Computed values

| compound | symmetry | system | theory | remark | result | measured |
|---|---|---|---|---|---|---|
| K3AgHgSb2 | Pc | - | r2SCAN | - | volume 39.6 A^3/atom | - |
| trigonal Ti₃₅N₃₆ | No. 156 | - | PBEsol | - | bulk modulus K 298 GPa | - |
| BiHgO2Cl | C2/m | - | r²SCAN+D4 | - | volume 21.5 A^3/atom | - |
| tetragonal MoZn₄In₇Sn₄Sb₁₆ | No. 81 | - | r²SCAN+rVV10 | - | volume 32.6 A^3/atom | - |
| tetragonal NaTaPd₆ | No. 123 | - | r2SCAN | - | heat of formation -0.28 eV atom⁻¹ | - |
| orthorhombic Ca₂GeSe₄ | No. 62 | - | r²SCAN+rVV10 | - | theoretical density 3.89 g/cm^3; ΔE vs. competing phases 20 meV atom⁻¹; atomisation energy per atom 4.20 eV atom⁻¹ | - |
| NiGeTe | P213 | - | r2SCAN | - | theoretical density 7.72 g/cm^3; ΔE vs. competing phases 86 meV atom⁻¹; atomisation energy per atom 3.72 eV atom⁻¹; D(EF) 0.27 per eV per atom | - |
| monoclinic NiHfF₇ | No. 4 | start: r²SCAN | G0W0@r²SCAN | - | Eg (G0W0/r2SCAN) 2.13 eV; G0W0/r2SCAN lowest spin-allowed direct bandgap 2.17 eV; energy separation between spin-up and spin-down conduction band edges from one-shot GW on r2SCAN 4.96 eV; quasiparticle spin splitting of the VB edge in r²SCAN-based G_0W_0 0.57 eV | - |
| tetragonal HgCd₃In₈Se₁₆ | No. 115 | - | r²SCAN+rVV10 | - | theoretical density 6.11 g/cm^3; ΔE vs. competing phases 4 meV atom⁻¹; atomisation energy per atom 3.14 eV atom⁻¹ | - |
| cubic Laves phase YCo2 | Fd-3m | no spin | r2SCAN | - | volume 14.6 A^3/atom | YCo2 (Fd-3m): volume = 15.65 Å³/atom (diffraction) |
| cubic Ag₂Ir₃O₉ | No. 197 | - | r2SCAN | the magnetic order is undecided | largest atom-resolved magnetic moment 0.48 μB; saturation magnetization 0.00 T; Fermi-level spin polarization magnitude 0.00 %; energetic preference for ferromagnetism over the lowest-lying alternative ordering -7.3 meV per magnetic atom | - |
| tetragonal MgCdS₂ | No. 123 | - | r²SCAN+rVV10 | - | volume 18.9 A^3/atom | - |
| cubic PdSbAs | No. 198 | - | r²SCAN+rVV10 | - | bulk modulus K 113 GPa | - |
| hexagonal Be₂TiN₂ | No. 194 | - | r2SCAN | - | elastic shear modulus 221 GPa; Young modulus 511 GPa | - |
| Pd3PbSn5 | P4/nmm | - | r2SCAN | - | heat of formation -0.31 eV atom⁻¹ | - |
| cubic Mg₃NiO₄ | No. 221 | - | r²SCAN+U | - | surface oxygen vacancy formation energy 5.70 eV | - |